DFT (PBEsol) run on ordered Sn0.5Si0.5Se2 in C2 finished: V/N = 30.6 Å^3/atom
BKS (force field) run on alpha-quartz silicon(IV) oxide, +1% (0001) biaxial strain finished: V/N = 12.9 Å^3/atom [experimental value: unstrained SiO2 (P3121): volume = 12.58 Å³/atom (diffraction)]
MACE-MPA-0 (machine-learned potential) run on Ce2MnN2Cl2 in I4/mmm, +3% strain applied along the [001] axis finished: V/N = 17.7 Å^3/atom
DFT (PBEsol) run on Ti2TaNbSe8 in C2/m finished: V/N = 21.6 Å^3/atom
DFT (PBEsol) run on NbWO4 in Cmmm, +2.4% (001) biaxial strain finished: V/N = 11.7 Å^3/atom
SevenNet-0 (machine-learned potential) run on zirconium(IV) silicate in F-43m, -1.5% (110) biaxial strain finished: V/N = 23.8 Å^3/atom [experimental value: unstrained ZrSiO4 (I41/amd): volume = 10.94 Å³/atom (diffraction)]
vdW-DF run on GeBi2SeTe3 in R3m finished: V/N = 36.0 Å^3/atom
rigid-ion Morse (force field) run on Ba2TiSnO6 in Fm-3m, -1.2% (001) biaxial strain finished: V/N = 13.2 Å^3/atom
r2SCAN meta-GGA run on LaGa2 in P6/mmm, -0.5% (0001) biaxial strain finished: V/N = 23.7 Å^3/atom [experimental value: unstrained LaGa2 (P6/mmm): volume = 23.71 Å³/atom (diffraction)]
PET-OMAD-S+D3(BJ) (machine-learned potential) run on CuGaPCl in I212121, -1% (100) biaxial strain finished: V/N = 19.3 Å^3/atom
LAK run on NiCu2 in Fm-3m finished: V/N = 14.1 Å^3/atom
TPSS run on InAl2BP4 in P3m1 finished: V/N = 19.7 Å^3/atom
DFT (PBE) run on TiTaO4 in I-4m2, +2% strain applied along the [100] axis finished: V/N = 12.7 Å^3/atom
WC run on Sc2In in P63/mmc, -2.4% biaxial strain in the (10-10) plane finished: V/N = 21.8 Å^3/atom
DFT (PBE) run on HfZr2GeO8 in Cm finished: V/N = 13.6 Å^3/atom
r2SCAN meta-GGA run on beta-HGaO2 in Pmn21, -1% biaxial strain in the (001) plane finished: V/N = 7.8 Å^3/atom [experimental value: unstrained HGaO2 (Pnma): volume = 8.19 Å³/atom (diffraction)]
MACE-MPA-0 (machine-learned potential) run on YBiCr2O6 in R3, +2.4% biaxial strain in the (0001) plane finished: V/N = 13.2 Å^3/atom
MACE-MPA-0 (machine-learned potential) run on ZrTiGe2Si2 in P2, -0.5% (001) biaxial strain finished: V/N = 16.0 Å^3/atom
DFT (PBEsol) run on Gd2SeS in R-3m finished: V/N = 22.4 Å^3/atom
CHGNet 0.3.0 (machine-learned potential) run on CsCl-type CoFe, -3% strain applied along the [110] axis finished: V/N = 11.4 Å^3/atom [experimental value: unstrained CoFe (Pm-3m): volume = 11.66 Å³/atom (diffraction)]
rev-vdW-DF2 run on CdTeMoO6 in P-421m finished: V/N = 14.1 Å^3/atom [experimental value: volume = 14.07 Å³/atom (293 K, diffraction)]
MACE-MPA-0 (machine-learned potential) run on Mn6PtNi in P4/mmm finished: V/N = 12.5 Å^3/atom
PET-OMat-S (machine-learned potential) run on HfVO4 in I-4m2 finished: V/N = 12.8 Å^3/atom
LAK run on PbGeSSe in Pmc21 (remark: doubtful: it relaxed to a cell whose proportions differ from the given one's by over 8%) finished: V/N = 27.7 Å^3/atom
DFT (PBE) run on delta-titanium(II) hydride in Fm-3m finished: V/N = 7.2 Å^3/atom [experimental value: volume = 7.42 Å³/atom (diffraction)]
MACE-MPA-0 (machine-learned potential) run on Li2ZrMoO6 in R3 finished: V/N = 11.3 Å^3/atom
r2SCAN meta-GGA run on TaMo in Cmmm finished: V/N = 16.7 Å^3/atom
DFT (PBEsol) run on PtAu in P-6m2, +1.5% (0001) biaxial strain finished: V/N = 16.2 Å^3/atom
DFT (PBE) run on LiMg2Ga in Fm-3m finished: V/N = 18.5 Å^3/atom [experimental value: volume = 17.72 Å³/atom (diffraction)]
r2SCAN+D3(BJ) run on NbMo3Se8 in Pmm2, -3% strain applied along the [001] axis finished: V/N = 20.4 Å^3/atom
PBE+D3(BJ) run on ordered WSe1.25S0.75 in Cm, -2.4% (100) biaxial strain finished: V/N = 18.2 Å^3/atom
DFT-LDA run on SnWSeTe3 in P3m1, at 2 GPa finished: V/N = 25.0 Å^3/atom